First-principles data

When NbS2 [C2/m, monoclinic] is calculated with HSE06+D3(BJ), the calculated energy band gap is 0.0 eV. As measured, NbS2 (phase not stated) has a band gap of 0 eV (a metal, no gap).

When LiBaScP2 [I-4m2, tetragonal] is calculated with r2SCAN0, the calculated energy band gap is 2.2 eV.

We ran PBEsol on InGaSbAs [P4/nmm] (remark: without LO-TO splitting) and found that its ω_max(Γ) is 167 1/cm.

We ran vdW-DF-C09 on wulfenite (PbMoO4) and found that its volume per atom is 15 Å³ per atom. As measured, it has a volume of 14.90 Å³/atom (diffraction).